DFT results

According to r2SCAN+D3(BJ), a neutral Nb vacancy in Hf3TiNbN5 (R3m) (40-atom cell, from the pure elements) (remark: doubtful) has a formation energy of 1.03 eV.

At the PET-MAD-S 1.6 (machine-learned potential) level, YScAl$_4$N$_6$ (No. 6) shows an E$_{form}$ of -1.47 eV atom⁻¹.

According to LDA, Hg$_3$PbTe$_4$ (No. 221) (remark: doubtful: the cell and its end members may not have kept one structure) has a formation energy referenced to the Fm$\bar{3}$m phases of PbTe and HgTe of 55.50 meV per atom.

According to BEEF-vdW, the (100) surface plane of LaTaGe (No. 129) (slab thickness = 8.1 Å) has a work function Φ of 3.47 eV.

According to HSE06, MnCoSe$_2$ (No. 115) (remark: doubtful: it includes the strain energy of another functional's geometry) has an E$_{form}$ of -0.59 eV atom⁻¹.

According to HSE06, the (110) surface of TaRh4Al5 (P4/mmm) (8.3 Å film) (remark: doubtful: it includes the strain energy of another functional's geometry) has a γ$_{surf}$ of 2.11 J m⁻².

According to r2SCAN, tellurium at the magnesium position ($\mathrm{Te_{Mg}}$) (12-fold site) in magnesium heptaboride (No. 12) (substituted fraction x = 1/8) has a lattice parameter a of 10.11 Å, a unit-cell edge length b of 10.59 Å, a c-axis lattice parameter of 5.997 Å, a mean distance between the dopant and its 12 nearest neighbours of 2.417 Å and a ΔV$_{atom}$/V$_{atom}$ of 2.747 %.

According to r2SCAN, a neutral calcium vacancy defect ($\mathrm{Vac_{Ca}}$) in Ca$_3$Ag$_3$As$_2$Sb (No. 157) (27-atom supercell, elemental reference states) has a formation energy of 3.49 eV.

At the HSE06+D3 level, Li$_4$H$_{16}$As$_3$PC$_4$O$_{12}$ (No. 1) shows a volumetric mass density of 2.191 g cm⁻³, an average distance from each atom to its closest neighbor of 1.308 Å, a lattice parameter a of 4.615 Å, a unit-cell edge length b of 9.419 Å, a c-axis lattice parameter of 9.476 Å and an average distance from P to its 4 nearest neighbors of 1.596 Å.

According to r2SCAN, Sc3Pt3CuGe2 (P31m) has a lattice parameter a of 6.595 Å and a c-axis lattice parameter of 3.971 Å.

According to r2SCAN+D3(BJ), ZrW2O8 (P-3m1) (remark: without LO-TO splitting) has a maximum zone-center phonon frequency (no LO-TO splitting) of 1052 cm⁻¹. Experimentally, ZrW2O8 (P213) has a highest zone-centre phonon of 1030 cm⁻¹ (powder, 298 K, Raman).

At the PBEsol level, neutral hafnium on the scandium site ($\mathrm{Hf_{Sc}}$) in ScHfZr$_2$N$_4$ (No. 10) (32 atoms/cell) shows an average DOS within approximately ±0.4 eV of the Fermi level of 0.283 states/eV per atom.

According to r2SCAN+SOC, the (010) surface of NaHgSe (C2/m) (5.4 Å film) (remark: doubtful: it includes the strain energy of another functional's geometry) has a γ$_{surf}$ of 0.23 J m⁻².

According to PBEsol, ScNb8 (I4/mmm) has an atomic volume of 18.0 Å3/atom.

According to PBEsol, a neutral Pt-on-Ge antisite (site 2 of 3) in Sr2Pt3InGe4 (P-4m2) (30-atom cell, from the pure elements) has a formation energy of 0.81 eV.

At the HSE06 level, Sr$_4$SbTe$_2$Cl (No. 139) shows a theoretical direct band gap of 1.798 eV.

According to SCAN, arsenic at the nitrogen position ($\mathrm{As_{N}}$) in ZnN$_2$O$_6$ (No. 205) (substituted fraction x = 1/8) (remark: doubtful: it includes the strain energy of another functional's geometry) has an energy of substitution of -2.05 eV.

According to PBEsol, VHf$_2$NbC$_4$ (No. 12) has a shortest interatomic contact of 2.160 Å.

According to PBEsol, the (101) surface plane of TaNb$_2$Mo$_3$ (No. 123) (slab thickness = 6.1 Å) has a γ$_{surf}$ of 3.33 J m⁻².

At the r2SCAN level, a neutral boron interstitial ($\mathrm{B_{i}}$) in Zr$_4$Zn$_3$Al (No. 123) (32 atoms/cell) shows a largest displacement magnitude among host-lattice atoms of 0.134 Å.

At the SOGGA level, a neutral zinc vacancy defect ($\mathrm{Vac_{Zn}}$) in SrZn$_2$InGa (No. 107) (25-atom supercell, elemental reference states) (remark: doubtful: it includes the strain energy of another functional's geometry) shows a formation energy of 0.98 eV.

According to r2SCAN, CdHfO3 (R-3) has an E$_{form}$ of -2.84 eV atom⁻¹.

According to HISS, V substituting for Pt (site 3 of 3) in a sheet of Pt2S3Se (1 in 12) has a theoretical largest energy gap near the Fermi level of 1.902 eV, a theoretical energy gap between occupied and unoccupied states of 1.902 eV, a net μ$_{spin}$ per cell of 1 μ_B and a largest atomic spin magnetic moment of 1.117 μ_B.

According to rVV10, an ultrathin sheet of RhClI$_2$ (No. 12) (number of layers: 1) has an energy of cleavage of 0.29 J m⁻².

According to LDA, the (100) surface plane of MnFeAl$_2$ (No. 119) (slab thickness = 5.4 Å) (remark: doubtful: it includes the strain energy of another functional's geometry) has a γ$_{surf}$ of 2.40 J m⁻².

At the r2SCAN level, aluminum at the platinum position ($\mathrm{Al_{Pt}}$) in Fe$_6$PtNi$_2$ (No. 12) (substituted fraction x = 1/4) (remark: doubtful: the cells may differ in a second way, such as a distortion that only some of them made, so their differences needn't come from the stated change) shows an average DOS within approximately ±0.4 eV of the Fermi level of 0.687 states/eV per atom, a spin polarisation in the vicinity of the Fermi level of -58.47 %, a net μ$_{spin}$ per cell of 73.9 μ_B and a largest atomic spin magnetic moment of 2.980 μ_B.

At the PBEsol level, a neutral platinum vacancy defect ($\mathrm{Vac_{Pt}}$) (next to 12 Ni) in Mn$_2$CoPt$_2$Ni$_{11}$ (No. 47) (32 atoms/cell) shows an average DOS within approximately ±0.4 eV of the Fermi level of 1.396 states/eV per atom, a spin polarisation in the vicinity of the Fermi level of -25.03 %, a net μ$_{spin}$ per cell of 29.77 μ_B and a largest atomic spin magnetic moment of 3.195 μ_B.

According to HSE06, Na$_2$CdBr$_2$Cl$_2$ (No. 65) (remark: doubtful: it includes the strain energy of another functional's geometry) has a formation energy referenced to the Cmmm phases of Na$_2$CdBr$_4$ and Na$_2$CdCl$_4$ of -5.908 meV per atom.

According to LDA, the (101) surface plane of Co$_2$NiAl$_3$ (No. 123) (slab thickness = 10.7 Å) has an average DOS within approximately ±0.2 eV of the Fermi level of 0.767 states/eV per atom.

According to r2SCAN+rVV10, tellurium at the phosphorus position ($\mathrm{Te_{P}}$) (4-fold site) in magnesium tetraphosphide (No. 2) (substituted fraction x = 1/24) (remark: doubtful: it includes the strain energy of another functional's geometry) has an energy of substitution of 1.28 eV.

At the HSE06 level, MgZrZn2 (Fm-3m) shows a theoretical energy gap of 0.00 eV.

According to BLYP, the (100) surface plane of dimagnesium silicide (No. 129) (slab thickness = 8.3 Å) (remark: doubtful: it includes the strain energy of another functional's geometry) has a γ$_{surf}$ of 0.53 J m⁻².